Computed values

r2SCAN run on trigonal diyttrium dioxide sulfide finished: phononic thermal conductivity κph parallel to the crystallographic a axis at 300 K from the BTE at the r2SCAN level = 17.51 W/m-K, BTE-calculated b-direction phonon thermal conductivity κph at 300 K in r2SCAN = 17.51 W/m-K, phonon thermal conductivity along the c axis at 300 K from r2SCAN Boltzmann transport calculations = 12.54 W/m-K, Λ at κ_cum/κL = 0.5 (r2SCAN phonon BTE, 300 K) = 57.1 nm, average lattice thermal conductivity κL at 300 K without isotope scattering (Boltzmann transport equation, r2SCAN) = 15.91 W/m-K, Γ_4ph/Γ_total of heat-carrying phonons at 300 K (r2SCAN, BTE) = 3.5 %
r2SCAN run on tetragonal ordered Mg0.2Cd0.8O (space group I-4, No. 82) finished: phononic thermal conductivity κph parallel to the crystallographic a axis at 300 K from the BTE at the r2SCAN level = 8.32 W/m-K, BTE-calculated b-direction phonon thermal conductivity κph at 300 K in r2SCAN = 8.32 W/m-K, phonon thermal conductivity along the c axis at 300 K from r2SCAN Boltzmann transport calculations = 6.60 W/m-K, Λ at κ_cum/κL = 0.5 (r2SCAN phonon BTE, 300 K) = 86.3 nm, average lattice thermal conductivity κL at 300 K without isotope scattering (Boltzmann transport equation, r2SCAN) = 7.90 W/m-K, 4-phonon to total scattering rate ratio τ_4ph⁻¹/τ_tot⁻¹ for heat-carrying modes at 300 K (r2SCAN) = 12.8 %
r2SCAN run on Mg2Sc3CrS8 (space group R-3m) (remark: without scattering by spins) finished: phononic thermal conductivity κph parallel to the crystallographic a axis at 300 K from the BTE at the r2SCAN level = 11.51 W/m-K, BTE-calculated b-direction phonon thermal conductivity κph at 300 K in r2SCAN = 11.51 W/m-K, phonon thermal conductivity along the c axis at 300 K from r2SCAN Boltzmann transport calculations = 11.70 W/m-K, average lattice thermal conductivity κL at 300 K without isotope scattering (Boltzmann transport equation, r2SCAN) = 11.65 W/m-K, κL along the highest-κ direction at 300 K (r2SCAN, BTE) = 11.70 W/m-K
r2SCAN run on monoclinic scandium pyrosilicate (space group P21/m, No. 11) finished: phononic thermal conductivity κph parallel to the crystallographic a axis at 300 K from the BTE at the r2SCAN level = 5.01 W/m-K, BTE-calculated b-direction phonon thermal conductivity κph at 300 K in r2SCAN = 4.70 W/m-K, phonon thermal conductivity along the c axis at 300 K from r2SCAN Boltzmann transport calculations = 4.58 W/m-K, Λ at κ_cum/κL = 0.5 (r2SCAN phonon BTE, 300 K) = 26.8 nm, average lattice thermal conductivity κL at 300 K without isotope scattering (Boltzmann transport equation, r2SCAN) = 4.68 W/m-K, Γ_4ph/Γ_total of heat-carrying phonons at 300 K (r2SCAN, BTE) = 7.4 % [lab value: Sc2Si2O7 (C2/m): thermal conductivity = 9.3 W/(m K) (polycrystal, 295 K, steady-state thermoreflectance)]